First-principles data

[r²SCAN] monoclinic KNbWO₆ (Cc) (remark: without LO-TO splitting): highest optical phonon frequency at Γ = 971 cm^-1
[r2SCAN, at 300 K with vibrations] orthorhombic BaBiO₂Cl (Cmcm): vibrationally corrected r²SCAN volume at 300 K = 22.55 Å³ per atom
[r²SCAN] triclinic CoSCl₈ (P1): formation energy = -0.45 eV/atom
[r2SCAN+rVV10] trigonal Na₂Sr₂N (P3̄m1): D_calc = 2.36 g/cc, E_compound − E_competing phases = 11 meV/atom, cohesive energy of the solid = 2.61 eV/atom, N(EF) = 0.37 per eV per atom
[r²SCAN] orthorhombic ScOsB₂ (Pnma): bulk elastic modulus = 241 GPa
[GGA-PBEsol] inverse perovskite Sc₃AlN: electrical resistivity at 300 K = 20.2 μΩ·cm; vs experiment: Sc3AlN (Pm-3m): resistivity 41.2 μΩ cm (single crystal, film, 295 K)
[PBEsol, from the optical spectrum] cubic BaSn₃Sb₄ (Pm3̄m), wavelength: 800, thickness: 10: free-carrier plasma energy = 5.22 eV
[r²SCAN] tetragonal MgCdGeSe₄ (I4̄): electronic part of the relative permittivity (εel) = 6.09, lowest zone-center optical phonon frequency = 65 cm^-1, ω_max(Γ) with LO–TO splitting = 318 cm^-1
[GGA-PBE] ScBeB4 (Cmmm): formation energy = -0.50 eV/atom
[r2SCAN+rVV10] hexagonal ScRuP (P6̄2m): transport spin polarization (negative if minority spins dominate) = 0.0 %, Fermi velocity (RMS average) = 5.75 10⁵ m/s, lowest Drude plasma frequency in any crystal direction = 1.54 eV, product of bulk resistivity and electron mean free path = 17.0 10⁻¹⁶ Ω m², resistivity times electron mean free path along the axis where the product is smallest = 6.4 10⁻¹⁶ Ω m², resistivity–mean free path product along the least favorable axis = 94.3 10⁻¹⁶ Ω m²
[GGA-PBEsol] tetragonal ScRhAl₅ (P4/mmm): total magnetic moment per atom = 0.00 Bohr magnetons per atom
[r²SCAN] ScRu6P4 (P-6m2): average volume per atom = 13.6 Å³ per atom
[r²SCAN] rhombohedral MgTi₃N₄ (R3̄m): bulk elastic modulus = 252 GPa
[r²SCAN] tetragonal PdAuAl₄ (P4/mmm): calculated band gap = 0.00 eV
[r²SCAN] rhombohedral NaBaAgZn (R3m): formation energy = -0.09 eV/atom
[an optimally tuned hybrid (PBE-based, with a spin-orbit correction)] β-rubidium oxalate: calculated Eg,dir − Eg,fund (OT hybrid functional) = 0.00 eV
[r²SCAN] Hf3Zr3IrAl2 (P-62m): total magnetic moment per atom = 0.00 Bohr magnetons per atom
[GGA-PBEsol] Tc6RuRh (P-6m2): phonon-limited electrical resistivity at 300 K in the lowest-resistivity direction = 12.79 μΩ·cm, resistivity anisotropy ρ_max/ρ_min = 1.67, Ziman resistivity ρe-ph at T = 77 K = 2.12 μΩ·cm, phonon-limited (1/ρ)(dρ/dT) at T = 300 K = 0.37 % per K, τ_Drude(300 K) = 6.8 fs, DFT-PBEsol intraband plasma frequency = 6.40 eV
[r²SCAN] rhombohedral Li₂Zr₂P₃ (R3̄m): D_calc = 3.95 g/cc, E_compound − E_competing phases = 3 meV/atom, cohesive energy of the solid = 4.75 eV/atom, N(EF) = 0.24 per eV per atom
[r²SCAN] monoclinic LiGaF₄ (P2/c): formation energy = -3.01 eV/atom
[G0W0@r2SCAN] LiZn2BO4 (Pnma): minimum direct gap from r²SCAN-based G₀W₀ = 5.76 eV, r2SCAN-based G0W0 direct–fundamental gap difference = 0.02 eV
[r2SCAN, from the optical spectrum] rhombohedral Nb₉Pd (R3̄m), wavelength: 633, thickness: 10: free-carrier plasma energy = 4.60 eV
[r²SCAN] SrBe2Br6 (C2/m) (remark: without LO-TO splitting): highest optical phonon frequency at Γ = 572 cm^-1
[GGA-PBEsol] cubic NbVRe₂ (Fm3̄m): electrical resistivity at 300 K = 13.0 μΩ·cm